First-principles data

## SnSiO4 (Cc)
SCAN results
atomic volume: 16.0 A^3/atom

## Mg6Te5Se (C2/m, No. 12)
LAK results
atomic volume: 26.0 A^3/atom

## CdSrSc4O8 (P-31m, No. 162)
SCAN+rVV10 results
remark: doubtful
harmonic average of the effective mass of holes over crystal directions: 3.434 m_e

## HfZrIr2Co2In2 (P-4m2, No. 115)
PBEsol+DMFT results
long-time d-shell moment in the paramagnet (maximum over sites): 0.802 Bohr magnetons
maximum instantaneous local moment of a d shell: 1.552 Bohr magnetons
mass enhancement m*/m: 2.465

## HfMo2O8 (P-3m1)
HSE06+D3 results
electron effective mass: 0.83 m_e

## rhombohedral CrCl3
HSE06 results
net magnetization: 0.75 μB per atom
observed: saturation moment per atom 0.72 μB (in a saturating field, magnetometry)

## Hf2TiSSe5 (P3m1, No. 156), biaxially strained by +1% in the (0001) plane
HSE06+D3 results
unit-cell edge length a: 3.696 Å
lattice constant c: 18.59 Å
density ρ: 6.282 g/cm3
mean nearest-neighbor separation: 2.602 Å
shortest center-to-vertex distance in the Se coordination polyhedron: 2.577 Å
largest Se–ligand distance in the first coordination shell: 2.663 Å

## IrCuO4 (I41md, No. 109)
PBEsol results
unit-cell edge length a: 6.235 Å
lattice constant c: 6.237 Å
density ρ: 8.758 g/cm3
mean nearest-neighbor separation: 1.886 Å